Computed values

tetragonal ordered Cd0.2Mg0.8O [I-4m2] by PBEsol → mean atomic volume 12.7 Å³ per atom
orthorhombic ZnBaO2 [Cmcm], +1% biaxial strain in the (010) plane by PET-OMAD-S+D3(BJ) (machine-learned potential) → mean atomic volume 15.0 Å³ per atom; vs experiment: unstrained ZnBaO2 (P3121): volume 16.84 Å³/atom (diffraction)
CsRbHOI [Cm] by SevenNet-l3i5 (machine-learned potential) → mean atomic volume 35.5 Å³ per atom
rhombohedral WSTe [R3m], at 4.5 GPa by LDA → mean atomic volume 19.1 Å³ per atom
B2 GaCo by SG4 → mean atomic volume 11.5 Å³ per atom; vs experiment: volume 11.98 Å³/atom (diffraction)
rhombohedral TiBaO3, +2.25% uniaxial strain along [11-20] by rigid-ion Morse (force field) (remark: doubtful) → mean atomic volume 13.0 Å³ per atom; vs experiment: unstrained TiBaO3 (R3m): volume 12.84 Å³/atom (diffraction)
orthorhombic Al5Cu3 [Amm2] by MACE-MPA-0 (machine-learned potential) → mean atomic volume 14.4 Å³ per atom
tetragonal InV2 [I4/mmm], -1.5% uniaxial strain along [001] by PET-OMat-S (machine-learned potential) → mean atomic volume 16.1 Å³ per atom
orthorhombic Al3CoRu2 [Cmmm] by PBEsol → mean atomic volume 12.6 Å³ per atom
orthorhombic LiCuPt2 [Pmmm] by r2SCAN+SOC → mean atomic volume 13.5 Å³ per atom
monoclinic ordered In0.25Ga0.75N [Pm] by r2SCAN → mean atomic volume 12.4 Å³ per atom
tetragonal Al2InPAs2 [I-4m2], -3% uniaxial strain along [110] by TM → mean atomic volume 23.2 Å³ per atom
triclinic Sn3Ga3Au2CuZr3 [P-1], -2% biaxial strain in the (010) plane by PBEsol → mean atomic volume 18.1 Å³ per atom
trigonal AlGaNP [P3m1], -0.75% uniaxial strain along [11-20] by rSCAN (remark: doubtful: the cell isn't fully relaxed) → mean atomic volume 15.1 Å³ per atom
tetragonal RuTa2 [I4/mmm] by PBEsol → mean atomic volume 16.2 Å³ per atom
monoclinic Al2Ga3InP4As2 [Cm] by PBEsol → mean atomic volume 21.9 Å³ per atom
TiSi2-type TiGe2, +2% biaxial strain in the (100) plane by PET-OMat-S (machine-learned potential) → mean atomic volume 16.7 Å³ per atom; vs experiment: unstrained TiGe2 (Fddd): volume 15.97 Å³/atom (diffraction)
cubic IrRbNaKH6 [F-43m] by r2SCAN → mean atomic volume 14.5 Å³ per atom
tetragonal In3AuTi4 [P4/mmm] by PBEsol → mean atomic volume 17.9 Å³ per atom
Rb2NaInI4 [P2/m] by PBEsol → mean atomic volume 42.3 Å³ per atom
orthorhombic AlGa3NAs3 [Pmm2] by r2SCAN → mean atomic volume 19.1 Å³ per atom
monoclinic SrCN2 [C2/m] by PBEsol → mean atomic volume 16.9 Å³ per atom; vs experiment: SrCN2 (R-3m): volume 17.12 Å³/atom (293 K, diffraction)
trigonal GeSi2 [P-3m1] by WC → mean atomic volume 21.0 Å³ per atom
tetragonal Ga3Ru2 [I4/mmm], +0.75% uniaxial strain along [100] by HISS → mean atomic volume 13.5 Å³ per atom
Mg3HgSe4 [P-43m] by PBEsol → mean atomic volume 26.8 Å³ per atom
trigonal Rh3P3I5Cl [P31m] by LDA → mean atomic volume 23.4 Å³ per atom
Ti4TaAg3 [P4/mmm] by PBEsol → mean atomic volume 16.6 Å³ per atom
ZrAgCu [I4mm] by BEEF-vdW → mean atomic volume 17.8 Å³ per atom
cubic BAs [F-43m] by LDA → mean atomic volume 13.3 Å³ per atom; vs experiment: volume 13.63 Å³/atom (diffraction)
orthorhombic SnAu2BaS4 [I222] by HSE06 → mean atomic volume 27.2 Å³ per atom
cubic SnHf3H [Pm-3m] by r2SCAN → mean atomic volume 17.3 Å³ per atom
trigonal ReVS3Se [P3m1] by r2SCAN+D3(BJ) → mean atomic volume 17.4 Å³ per atom